Calculations on LaTh$_{2}$FeSb$_{6}$ (space group No. 5) with r2SCAN yield a maximum local magnetic moment of 2.74 μ_B and an energy of the lowest non-ferromagnetic order relative to the ferromagnetic state of -128 meV per magnetic atom. With PBEsol, we obtain for Ce$_{3}$Mn$_{2}$N$_{6}$ (space group No. 139) a PBEsol bandgap without the f bands for the valence state in the Hubbard-I approximation of 0.0 eV. With r2SCAN, we obtain for Mg$_{2}$Ni$_{3}$Bi (space group No. 194) a net spin moment of 0.00 μB/atom. Calculations on Li$_{4}$Ni$_{3}$Fe$_{4}$O$_{11}$ (space group No. 8) with r2SCAN+U yield a mean atomic volume of 8.9 Å3/atom. With r2SCAN, we obtain for LiFeNi$_{2}$ (space group No. 225) a crystal density of 6.77 g/cm3, an energy above the lowest-energy combination of other phases of 63 meV atom⁻¹, a cohesion energy of 3.92 eV per atom and a N(E$_{F}$) of 0.56 per eV per atom. With r2SCAN, we obtain for B1 aluminum nitride a crystal density of 4.14 g/cm3, an energy above the lowest-energy combination of other phases of 168 meV atom⁻¹ and a cohesion energy of 5.65 eV per atom. Measurements on AlN (P63mc) find a density of 3.28 g/cm³ (substrate ceramic) and a cohesive energy of 267.8 kcal/mol. Calculations on magnesium antimonate (space group No. 136) with r2SCAN yield a mean atomic volume of 11.2 Å3/atom. As measured, MgSb2O6 (P42/mnm) has a volume of 10.97 Å³/atom (diffraction). With HSE06, we obtain for Rb$_{3}$NbTe$_{4}$ (space group No. 217) a computed E$_{g}$^dir of 1.74 eV. With r2SCAN, we obtain for ScPt$_{4}$AuGe (space group No. 123) a bulk elastic modulus of 196 GPa. Calculations on CsCrON (space group No. 74) with PBE yield a formation energy from the elements of -1.06 eV per atom. Calculations on Cr$_{4}$GeS$_{8}$ (space group No. 216) with PBE yield a maximum local magnetic moment of 2.31 μ_B, a spontaneous magnetization of 0.00 T, a magnitude of the spin polarisation P at the Fermi energy of 0.0 % and an energy of the lowest non-ferromagnetic order relative to the ferromagnetic state of -46 meV per magnetic atom. With HSEsol, we obtain for germanium ditelluride (space group No. 122) a mean atomic volume of 33.5 Å3/atom. With r2SCAN, we obtain for ReO3 (space group P6/mmm) a net spin moment of 0.11 μB/atom. With HSEsol, we obtain for FrTlSnBr$_{6}$ (space group No. 216) a net spin moment of 0.00 μB/atom. With r2SCAN+rVV10, we obtain for SrSe$_{15}$O$_{31}$ (space group No. 6) a mean atomic volume of 14.3 Å3/atom. With r2SCAN, we obtain for Ho4OsCu3 (space group Im-3m) (remark: 4f moments left out) a net spin moment of 0.00 μB/atom. With PBE, we obtain for W$_{3}$Os$_{5}$ (space group No. 194) a mean atomic volume of 15.0 Å3/atom. Calculations on Ac2Ti2As2O3 (space group I4/mmm) with r2SCAN yield an energy above the lowest-energy combination of other phases of 4 meV atom⁻¹ and a N(E$_{F}$) of 0.21 per eV per atom. Calculations on potassium metasilicate (space group No. 12) with r2SCAN+rVV10 yield a crystal density of 2.54 g/cm3, an energy above the lowest-energy combination of other phases of 130 meV atom⁻¹ and a cohesion energy of 4.99 eV per atom. Experiment gives K2SiO3 (orthorhombic) a density of 2.417 g/cm³. With PBE, we obtain for KVTe$_{2}$ (space group No. 164) a formation energy from the elements of -0.58 eV per atom. With r2SCAN, we obtain for Cs2CuO2 (space group I4/mmm) a net spin moment of 0.00 μB/atom. Calculations on PdPb$_{7}$Bi$_{2}$ (space group No. 82) with r2SCAN yield a mean atomic volume of 30.9 Å3/atom. Calculations on FeTi$_{2}$N$_{3}$ (space group No. 164) with r2SCAN (remark: the magnetic order is undecided) yield a maximum local magnetic moment of 3.46 μ_B, a spontaneous magnetization of 0.00 T, a magnitude of the spin polarisation P at the Fermi energy of 0.0 % and an energy of the lowest non-ferromagnetic order relative to the ferromagnetic state of 0.0 meV per magnetic atom. With r2SCAN, we obtain for SrIrSn (space group P-62m) a crystal density of 9.51 g/cm3, an energy above the lowest-energy combination of other phases of 116 meV atom⁻¹, a cohesion energy of 4.54 eV per atom and a N(E$_{F}$) of 0.46 per eV per atom. Calculations on FeOsO4 (space group P2/c) with r2SCAN yield a stabilisation energy of non-collinear magnetic order with respect to the lowest-energy collinear order of 0.0 meV per magnetic atom, an energy gain of noncollinear order at fixed geometry of 0.0 meV per magnetic atom, an E(lowest coplanar or collinear) − E(noncoplanar) of 0.0 meV per magnetic atom, an energy gain of the lowest magnetic state found (collinear or noncollinear) over the trial's own order of 0.0 meV per magnetic atom, a net magnetization per magnetic atom after relaxation of the spin directions of 1.00 μ_B and a magnetization allowing for noncollinear spins of 0.37 T. Calculations on Ti$_{3}$HgN (space group No. 63) with r2SCAN yield a mean atomic volume of 14.7 Å3/atom. With r2SCAN+rVV10, we obtain for NaAuSe (space group Cmcm) a computed band-gap energy of 2.01 eV. With r2SCAN+rVV10, we obtain for Tl$_{2}$Zn$_{2}$Pt$_{3}$S$_{6}$ (space group No. 166) a formation energy from the elements of -0.61 eV per atom. With mTASK, we obtain for chalcopyrite copper gallium diselenide (space group No. 122) a computed offset ΔE$_{g}$ of the smallest direct gap above the bandgap from the mTASK meta-GGA of 0.00 eV. With r2SCAN+U, we obtain for MoP$_{2}$O$_{7}$ (space group No. 2) a formation energy from the elements of -2.33 eV per atom. With r2SCAN, we obtain for TaRe$_{2}$B$_{6}$ (space group No. 166) (non-spin-polarized) a mean atomic volume of 9.3 Å3/atom. With r2SCAN, we obtain for lead tetrafluoride (space group No. 148) a formation energy from the elements of -2.01 eV per atom. Experiment gives PbF4 (I4/mmm) a formation enthalpy of -225 kcal/mol (298 K).